Simulation summary

compound & symmetry & case & functional & remark & result & measured \\
\hline
Ga$_4$Te$_2$SeS & P3m1, trigonal & point defect $\mathrm{Se_{Te}}$ (q = 0) (site 3 of 4), 48 atoms per supercell, pure elements as reference & PBE+D4 & doubtful: it includes the strain energy of another functional's geometry & ΔE$_f$ -0.61 eV & - \\
M'-YTaO$_4$ & - & - & GGA-PBE & - & volume 12.6 Å^3/atom & volume = 12.22 Å³/atom (diffraction) \\
BiSbS3 & Cm & sheet, 2 layers & HSE06@PBE & - & computed smallest direct gap 1.522 eV & - \\
VO2(B) & C2/m & (100) surface, 17.2 Å film & GGA-PBE & - & work function Φ 4.60 eV & VO2 (P21/c): work function = 4.81 eV \\
HfTiN$_2$(100) slab & P4/nmm, tetragonal & 4.7 Å thick & rev-vdW-DF2 & - & electronic density of states near the Fermi level (within about 0.2 eV) 0.527 states/eV per atom & - \\
AlIn$_5$P$_6$ & P31m, trigonal & - & PET-OMAD-S (machine-learned potential) & - & bulk modulus B$_0$ 67 GPa & - \\
Pd3Sb2Se2 & C2/m & - & r²SCAN & - & electronic density of states near the Fermi level (within about 0.4 eV) 0.314 states/eV per atom & - \\
GeSi$_2$N$_4$(010) slab & P2$_1$/m, monoclinic & 5.9 Å thick & HSE06@PBE & - & VBM depth below vacuum 7.02 eV & - \\